{"compound": "orthorhombic Ti3NbFe6Sb4(021) surface", "space_group": "Cmm2, no. 35", "method": "r²SCAN", "E_surf [J m-2]": 1.54}
{"compound": "FeHfZrS5", "space_group": "P2/c", "method": "r2SCAN+rVV10", "maximum magnetic moment on an individual atom [μ_B]": 3.06, "μ_0M [T]": 0.00, "abs((N_↑ − N_↓)/(N_↑ + N_↓)) at E_F [%]": 0.00, "energetic preference for ferromagnetism over the lowest-lying alternative ordering [meV per magnetic atom]": -172}
{"compound": "Ba3Nb2O8", "space_group": "C2/c", "method": "G₀W₀@r2SCAN", "calculated smallest vertical QP gap minus fundamental QP gap (G₀W₀ without e–h interaction) [eV]": 0.01}
{"compound": "orthorhombic SrNi5P3(113) surface", "space_group": "Cmcm, no. 63", "system": "spin-restricted", "method": "r²SCAN", "E_surf [J m-2]": 1.32}
{"compound": "monoclinic La15Ni8O32", "space_group": "Cm, no. 8", "method": "r²SCAN", "compression modulus [GPa]": 149}
{"compound": "cubic Ti3CrC", "space_group": "Pm-3m, no. 221", "method": "r²SCAN", "cell volume per atom [Å³/atom]": 14.8}
{"compound": "triclinic CuZn9O10", "space_group": "P1, no. 1", "method": "r2SCAN+U+rVV10", "formation energy from the elements [eV atom⁻¹]": -1.57}
{"compound": "Mn3AlC", "space_group": "Pm-3m", "method": "r²SCAN", "formation energy from the elements [eV atom⁻¹]": -0.18}
{"compound": "monoclinic BaAu3GaS4", "space_group": "C2/c, no. 15", "method": "r²SCAN", "cell volume per atom [Å³/atom]": 26.6}
{"compound": "monoclinic Cu2ZnMn(AsO4)2", "space_group": "P21/m, no. 11", "method": "r2SCAN+U", "cell volume per atom [Å³/atom]": 12.0}
{"compound": "tetragonal BaB8", "space_group": "P4/mmm, no. 123", "method": "r²SCAN", "shear modulus [GPa]": 114, "elastic modulus (E) [GPa]": 272}
{"compound": "AsF3", "space_group": "P213", "system": "no spin", "method": "r2SCAN+rVV10", "formation energy from the elements [eV atom⁻¹]": -2.26}
{"compound": "3R-calcium digermanide", "method": "r2SCAN+rVV10", "crystal density [g cm⁻³]": 4.35, "ΔE vs. competing phases [meV/atom]": -46, "cohesive energy E_c [eV atom⁻¹]": 4.02, "density of states at the Fermi level [per eV per atom]": 0.15}
{"compound": "MnFe2IrO6", "space_group": "Pna21", "method": "r2SCAN+U", "maximum magnetic moment on an individual atom [μ_B]": 3.79, "μ_0M [T]": 0.00, "energetic preference for ferromagnetism over the lowest-lying alternative ordering [meV per magnetic atom]": -142}
{"compound": "rhombohedral Si3BN5", "space_group": "R-3, no. 148", "method": "r²SCAN", "cell volume per atom [Å³/atom]": 10.0}
{"compound": "orthorhombic SmGdCrNiSi4(010) surface", "space_group": "Pmmn, no. 59", "method": "r²SCAN", "work function [eV]": 3.99}
{"compound": "monoclinic HfCO4", "space_group": "P21, no. 4", "method": "r2SCAN+rVV10", "magnetic moment [Bohr magnetons per atom]": 0.00}
{"compound": "cubic Sc3PbB", "space_group": "Pm-3m, no. 221", "method": "r²SCAN", "crystal density [g cm⁻³]": 5.75, "cohesive energy E_c [eV atom⁻¹]": 4.85, "density of states at the Fermi level [per eV per atom]": 0.223}
{"compound": "hexagonal MgMnCo3Ge(10-12) surface", "space_group": "P63mc, no. 186", "method": "r2SCAN+rVV10", "E_surf [J m-2]": 2.00}
{"compound": "trigonal Nb4V3Mn11", "space_group": "P-3m1, no. 164", "method": "GGA-PBEsol", "shear modulus [GPa]": 75, "elastic modulus (E) [GPa]": 204}
{"compound": "rhombohedral cadmium orthoborate", "space_group": "R-3c, no. 167", "method": "r²SCAN", "cell volume per atom [Å³/atom]": 11.3, "measured": "Cd3(BO3)2 (Pnnm): volume = 11.70 Å³/atom (290 K, diffraction)"}
{"compound": "triclinic Cu3GaO3", "space_group": "P-1, no. 2", "method": "r²SCAN", "magnetic moment [Bohr magnetons per atom]": 0.00}
{"compound": "tetragonal YTh4CdAs4", "space_group": "I4/m, no. 87", "method": "r²SCAN", "magnetic moment [Bohr magnetons per atom]": 0.00}
{"compound": "monoclinic CsAlTe2", "space_group": "C2/c, no. 15", "method": "AFQMC on cohesion (with the RPA's size correction)", "atomisation energy per atom calculated with AFQMC [eV atom⁻¹]": 3.28, "relative correlation contribution to the cohesive energy [%]": 38}